DFT results

With PET-MAD-S 1.6 (machine-learned potential), we obtain for Ga2InP3 in P3m1 a directionally averaged lattice thermal conductivity κ$_{L}$ at room temperature of 37.81 W m-1 K-1, a κ$_{lat}$ ⊥ c at room temperature of 41.40 W m-1 K-1, a c-axis phonon thermal conductivity κ$_{ph}$ at room temperature of 30.63 W m-1 K-1 and a Tr(κ$_{L}$)/3 at room temperature with zero isotopic mass variance of 39.06 W m-1 K-1.

Calculations on 3R-copper aluminum oxide (at 8 GPa) with PET-OMat-S+D3(BJ) (machine-learned potential) yield a directionally averaged lattice thermal conductivity κ$_{L}$ at room temperature of 65.34 W m-1 K-1, a κ$_{lat}$ ⊥ c at room temperature of 63.55 W m-1 K-1, a c-axis phonon thermal conductivity κ$_{ph}$ at room temperature of 68.94 W m-1 K-1 and a Tr(κ$_{L}$)/3 at room temperature with zero isotopic mass variance of 66.25 W m-1 K-1. Measurements on CuAlO2 (delafossite, R-3m) at ambient pressure find a thermal conductivity of 3.5 W/(m K) (298 K) and a thermal conductivity of 3.5 W/(m K) (298 K, bulk material).

Calculations on 2H-NbLiS$_{2}$ with PET-OMat-S (machine-learned potential) yield a directionally averaged lattice thermal conductivity κ$_{L}$ at room temperature of 12.08 W m-1 K-1, a κ$_{lat}$ ⊥ c at room temperature of 16.82 W m-1 K-1, a c-axis phonon thermal conductivity κ$_{ph}$ at room temperature of 2.581 W m-1 K-1 and a Tr(κ$_{L}$)/3 at room temperature with zero isotopic mass variance of 12.20 W m-1 K-1.

Calculations on LiKTe in P4/nmm, tetragonal (at 2 GPa) with PET-OMat-S (machine-learned potential) yield a directionally averaged lattice thermal conductivity κ$_{L}$ at room temperature of 3.479 W m-1 K-1, a κ$_{lat}$ ⊥ c at room temperature of 4.204 W m-1 K-1, a c-axis phonon thermal conductivity κ$_{ph}$ at room temperature of 2.027 W m-1 K-1 and a Tr(κ$_{L}$)/3 at room temperature with zero isotopic mass variance of 3.656 W m-1 K-1.

With PET-OMAD-S+D3(BJ) (machine-learned potential), we obtain for beta-cristobalite SiO2 in I-42d (+1% biaxial strain in the (001) plane) a directionally averaged lattice thermal conductivity κ$_{L}$ at room temperature of 13.25 W m-1 K-1, a κ$_{lat}$ ⊥ c at room temperature of 14.00 W m-1 K-1, a c-axis phonon thermal conductivity κ$_{ph}$ at room temperature of 11.77 W m-1 K-1 and a Tr(κ$_{L}$)/3 at room temperature with zero isotopic mass variance of 13.28 W m-1 K-1. In experiments on unstrained SiO2 (amorphous, vitreous silica), the thermal conductivity is 1.4 W/(m K) (298 K). In experiments on unstrained SiO2 (low quartz, P3121), the thermal conductivity is 6.5 W/(m K) (single crystal, in the basal plane, 298 K). In experiments on unstrained SiO2 (quartz, P3121), the thermal conductivity is 12 W/(m K) (along c, normal conditions).

Calculations on B1 barium sulfide with PBEsol yield a directionally averaged lattice thermal conductivity κ$_{L}$ at room temperature of 7.387 W m-1 K-1 and a Tr(κ$_{L}$)/3 at room temperature with zero isotopic mass variance of 7.428 W m-1 K-1.

Calculations on half-Heusler PtScSb in F$\bar{4}$3m, cubic with PET-OMAD-S (machine-learned potential) yield a directionally averaged lattice thermal conductivity κ$_{L}$ at room temperature of 12.47 W m-1 K-1 and a Tr(κ$_{L}$)/3 at room temperature with zero isotopic mass variance of 12.54 W m-1 K-1.

With PET-OMat-S (machine-learned potential), we obtain for sphalerite (zinc sulfide) (+1.5% biaxial strain in the (001) plane) a directionally averaged lattice thermal conductivity κ$_{L}$ at room temperature of 29.40 W m-1 K-1, a κ$_{lat}$ ⊥ c at room temperature of 28.86 W m-1 K-1, a c-axis phonon thermal conductivity κ$_{ph}$ at room temperature of 30.46 W m-1 K-1 and a Tr(κ$_{L}$)/3 at room temperature with zero isotopic mass variance of 31.76 W m-1 K-1. Measurements on unstrained ZnS (F-43m) find a thermal conductivity of 27 W/(m K) (300 K). Measurements on unstrained ZnS (cubic, F-43m) find a thermal conductivity of 26.6 W/(m K) (single crystal, 298 K). Measurements on unstrained ZnS (zincblende, F-43m) find a thermal conductivity of 0.26 W/(cm K), or 26 W/(m K) (300 K).

With PET-OMat-S (machine-learned potential), we obtain for defect chalcopyrite CdAl2Se4 in I-4 a directionally averaged lattice thermal conductivity κ$_{L}$ at room temperature of 4.347 W m-1 K-1, a κ$_{lat}$ ⊥ c at room temperature of 4.350 W m-1 K-1, a c-axis phonon thermal conductivity κ$_{ph}$ at room temperature of 4.341 W m-1 K-1 and a Tr(κ$_{L}$)/3 at room temperature with zero isotopic mass variance of 4.431 W m-1 K-1.

Calculations on ordered AlP$_{0.5}$Sb$_{0.5}$ in P3m1, trigonal (at 1 GPa) with PBEsol (remark: doubtful) yield a directionally averaged lattice thermal conductivity κ$_{L}$ at room temperature of 23.18 W m-1 K-1, a κ$_{lat}$ ⊥ c at room temperature of 27.04 W m-1 K-1, a c-axis phonon thermal conductivity κ$_{ph}$ at room temperature of 15.48 W m-1 K-1 and a Tr(κ$_{L}$)/3 at room temperature with zero isotopic mass variance of 23.43 W m-1 K-1.

Calculations on ZnNaAs in P4/nmm, tetragonal (-1.5% biaxial strain in the (001) plane) with PET-MAD-S 1.6+D3(BJ) (machine-learned potential) yield a directionally averaged lattice thermal conductivity κ$_{L}$ at room temperature of 3.513 W m-1 K-1, a κ$_{lat}$ ⊥ c at room temperature of 4.210 W m-1 K-1, a c-axis phonon thermal conductivity κ$_{ph}$ at room temperature of 2.120 W m-1 K-1 and a Tr(κ$_{L}$)/3 at room temperature with zero isotopic mass variance of 3.542 W m-1 K-1.

Calculations on layered lithium cobalt oxide in R$\bar{3}$m, rhombohedral (at 6 GPa) with PET-MAD-S 1.6 (machine-learned potential) yield a directionally averaged lattice thermal conductivity κ$_{L}$ at room temperature of 37.05 W m-1 K-1, a κ$_{lat}$ ⊥ c at room temperature of 49.65 W m-1 K-1, a c-axis phonon thermal conductivity κ$_{ph}$ at room temperature of 11.85 W m-1 K-1 and a Tr(κ$_{L}$)/3 at room temperature with zero isotopic mass variance of 37.82 W m-1 K-1. In the lab, LiCoO2 (R-3m) at ambient pressure shows a thermal conductivity of 4 W/(m K) (polycrystal, 280 K, steady-state).

With PET-OMAD-S (machine-learned potential), we obtain for ordered BeSe$_{0.5}$S$_{0.5}$ in P$\bar{4}$m2, tetragonal (3 + 3 superlattice) a directionally averaged lattice thermal conductivity κ$_{L}$ at room temperature of 62.00 W m-1 K-1, a κ$_{lat}$ ⊥ c at room temperature of 74.88 W m-1 K-1, a c-axis phonon thermal conductivity κ$_{ph}$ at room temperature of 36.23 W m-1 K-1 and a Tr(κ$_{L}$)/3 at room temperature with zero isotopic mass variance of 88.02 W m-1 K-1.

With PET-OMAD-S+D3(BJ) (machine-learned potential), we obtain for zinc-blende beryllium telluride a directionally averaged lattice thermal conductivity κ$_{L}$ at room temperature of 99.99 W m-1 K-1 and a Tr(κ$_{L}$)/3 at room temperature with zero isotopic mass variance of 180.0 W m-1 K-1.

With PET-OMAD-S (machine-learned potential), we obtain for Al$_{2}$InAs$_{3}$ in Imm2, orthorhombic a directionally averaged lattice thermal conductivity κ$_{L}$ at room temperature of 17.81 W m-1 K-1 and a Tr(κ$_{L}$)/3 at room temperature with zero isotopic mass variance of 17.83 W m-1 K-1.

With PET-OMat-S (machine-learned potential), we obtain for wurtzite aluminum nitride in P6$_{3}$mc, hexagonal (-2% biaxial strain in the (0001) plane) a directionally averaged lattice thermal conductivity κ$_{L}$ at room temperature of 328.9 W m-1 K-1, a κ$_{lat}$ ⊥ c at room temperature of 339.6 W m-1 K-1, a c-axis phonon thermal conductivity κ$_{ph}$ at room temperature of 307.5 W m-1 K-1 and a Tr(κ$_{L}$)/3 at room temperature with zero isotopic mass variance of 329.4 W m-1 K-1. In the lab, unstrained AlN (P63mc) shows a thermal conductivity of 285 W/(m K) (295 K) and a thermal conductivity of 180 W/(m K) (ceramic, sintered). In the lab, unstrained AlN (wurtzite, P63mc) shows a thermal conductivity of 2.5 W/(cm K) (single crystal, 300 K).

Calculations on Ga$_{3}$P$_{2}$Sb in I$\bar{4}$m2, tetragonal with PET-MAD-S 1.6 (machine-learned potential) yield a directionally averaged lattice thermal conductivity κ$_{L}$ at room temperature of 25.97 W m-1 K-1, a κ$_{lat}$ ⊥ c at room temperature of 29.26 W m-1 K-1 and a Tr(κ$_{L}$)/3 at room temperature with zero isotopic mass variance of 26.92 W m-1 K-1.

Calculations on InAl2P3 in P3m1 with PET-MAD-S 1.6+D3(BJ) (machine-learned potential) yield a directionally averaged lattice thermal conductivity κ$_{L}$ at room temperature of 34.87 W m-1 K-1, a κ$_{lat}$ ⊥ c at room temperature of 42.43 W m-1 K-1, a c-axis phonon thermal conductivity κ$_{ph}$ at room temperature of 19.74 W m-1 K-1 and a Tr(κ$_{L}$)/3 at room temperature with zero isotopic mass variance of 34.94 W m-1 K-1.

Calculations on hexagonal zinc telluride in P6$_{3}$mc, hexagonal with PET-MAD-S 1.6 (machine-learned potential) yield a directionally averaged lattice thermal conductivity κ$_{L}$ at room temperature of 24.75 W m-1 K-1, a κ$_{lat}$ ⊥ c at room temperature of 24.19 W m-1 K-1, a c-axis phonon thermal conductivity κ$_{ph}$ at room temperature of 25.88 W m-1 K-1 and a Tr(κ$_{L}$)/3 at room temperature with zero isotopic mass variance of 25.85 W m-1 K-1. Experiment gives ZnTe (F-43m) a thermal conductivity of 18 W/(m K) (300 K) and a thermal conductivity of 0.18 W/(cm K) (300 K, lattice part). Experiment gives ZnTe (cubic, F-43m) a thermal conductivity of 0.18 W/(cm K) (300 K).

With PET-OMAD-S (machine-learned potential), we obtain for beryllium carbide in Fm$\bar{3}$m, cubic (at 20 GPa) a directionally averaged lattice thermal conductivity κ$_{L}$ at room temperature of 166.9 W m-1 K-1 and a Tr(κ$_{L}$)/3 at room temperature with zero isotopic mass variance of 169.9 W m-1 K-1. Measurements on Be2C (Fm-3m) at ambient pressure find a thermal conductivity of 20.9 W/(m K) (ceramic, 293 to 697 K, hot-pressed or sintered).

Calculations on Mg$_{2}$CaAs$_{2}$ in P$\bar{3}$m1, trigonal (at 2 GPa) with PET-OMat-S (machine-learned potential) yield a directionally averaged lattice thermal conductivity κ$_{L}$ at room temperature of 6.484 W m-1 K-1, a κ$_{lat}$ ⊥ c at room temperature of 6.726 W m-1 K-1, a c-axis phonon thermal conductivity κ$_{ph}$ at room temperature of 6.000 W m-1 K-1 and a Tr(κ$_{L}$)/3 at room temperature with zero isotopic mass variance of 6.560 W m-1 K-1.

With PBEsol, we obtain for rock-salt SrS in Fm-3m (at 4 GPa) a directionally averaged lattice thermal conductivity κ$_{L}$ at room temperature of 20.28 W m-1 K-1 and a Tr(κ$_{L}$)/3 at room temperature with zero isotopic mass variance of 20.57 W m-1 K-1.

With PET-OMAD-S (machine-learned potential), we obtain for Mg$_{2}$CaSbAs in P$\bar{3}$m1, trigonal (2 + 2 superlattice) (remark: doubtful) a directionally averaged lattice thermal conductivity κ$_{L}$ at room temperature of 3.048 W m-1 K-1, a κ$_{lat}$ ⊥ c at room temperature of 3.201 W m-1 K-1, a c-axis phonon thermal conductivity κ$_{ph}$ at room temperature of 2.741 W m-1 K-1 and a Tr(κ$_{L}$)/3 at room temperature with zero isotopic mass variance of 3.072 W m-1 K-1.

With PET-OMat-S (machine-learned potential), we obtain for zinc aluminate spinel in Fd$\bar{3}$m, cubic (at 6 GPa) a directionally averaged lattice thermal conductivity κ$_{L}$ at room temperature of 28.14 W m-1 K-1 and a Tr(κ$_{L}$)/3 at room temperature with zero isotopic mass variance of 29.03 W m-1 K-1. In the lab, ZnAl2O4 (Fd-3m) at ambient pressure shows a thermal conductivity of 27.3 W/(m K) (ceramic, 97.0% dense, xenon flash).